{"compound": "InYTe2", "space_group": "R3m", "system": "with the lattice vectors of InBiTe2", "method": "LDA", "computed bandgap [eV]": 0.17}
{"compound": "AlGa4PAs4", "space_group": "R3m", "system": "at 2 GPa", "method": "DD-RSH-CAM", "computed bandgap [eV]": 1.90}
{"compound": "ordered Sn0.5Ge0.5", "space_group": "Imm2", "method": "OFR2", "computed bandgap [eV]": 0.00}
{"compound": "BaScIn2", "space_group": "P4/mmm", "method": "AM05", "computed bandgap [eV]": 0.00}
{"compound": "Li2NbPO6", "space_group": "R-3", "method": "HSE06", "computed bandgap [eV]": 4.81}
{"compound": "YScCS", "space_group": "P6_3mc", "method": "PBEsol", "computed bandgap [eV]": 0.00}
{"compound": "Zn3Pb3Se5Te", "space_group": "P3m1", "method": "TASK", "computed bandgap [eV]": 1.34}
{"compound": "SrZrGe2O7", "space_group": "C2", "method": "HSE06", "computed bandgap [eV]": 5.81}
{"compound": "AuSn2In", "space_group": "I4/mmm", "method": "PBEsol", "computed bandgap [eV]": 0.00}
{"compound": "tetragonal SrZrO3", "space_group": "I4/mcm", "method": "GW (G₀W₀@PBEsol)", "computed bandgap [eV]": 5.39}
{"compound": "SrCaPt2Ga4", "space_group": "Amm2", "method": "r2SCAN", "computed bandgap [eV]": 0.00}
{"compound": "HfAgPtZn", "space_group": "I-4m2", "system": "with the lattice vectors of HfRhPtZn", "method": "HSE06", "computed bandgap [eV]": 0.00}
{"compound": "GeSn4SeTe4", "space_group": "I4mm", "method": "HISS", "computed bandgap [eV]": 0.53}
{"compound": "MgCuAl", "space_group": "I4mm", "method": "r2SCAN", "computed bandgap [eV]": 0.00}
{"compound": "ordered Mg0.5Zn0.5Se", "space_group": "I-42d", "method": "PBEsol", "computed bandgap [eV]": 1.87}
{"compound": "CaMnSi2O6", "space_group": "R-3", "system": "-2% [11-20] uniaxial strain", "method": "LDA", "computed bandgap [eV]": 1.00}
{"compound": "Al2SeSI2", "space_group": "P-1", "method": "HSE12+SOC", "computed bandgap [eV]": 3.02}
{"compound": "AgAlS2", "space_group": "C2/c", "expt.": "AgAlS2 (I-42d): band gap = 3.13 eV (single crystal, room-temperature gap)", "method": "LDA", "computed bandgap [eV]": 1.58}
{"compound": "TaWRu4Ag2", "space_group": "C2/m", "method": "HSE06", "computed bandgap [eV]": 0.00}
{"compound": "TiO2", "space_group": "P3_221", "expt.": "TiO2 (TiO2(B)): band gap = 3.0 eV (n-type)", "method": "PBEsol", "computed bandgap [eV]": 3.39}
{"compound": "RbAuH3", "space_group": "I4/mmm", "method": "optPBE-vdW", "computed bandgap [eV]": 2.43}
{"compound": "Ta2In", "space_group": "I4/mmm", "system": "with the lattice vectors of V2In", "method": "LDA", "computed bandgap [eV]": 0.00}
{"compound": "SrAuAs", "space_group": "P6_3/mmc", "method": "HISS", "computed bandgap [eV]": 0.00}
{"compound": "Ca3PdAg2", "space_group": "P4/mmm", "method": "TM", "computed bandgap [eV]": 0.00}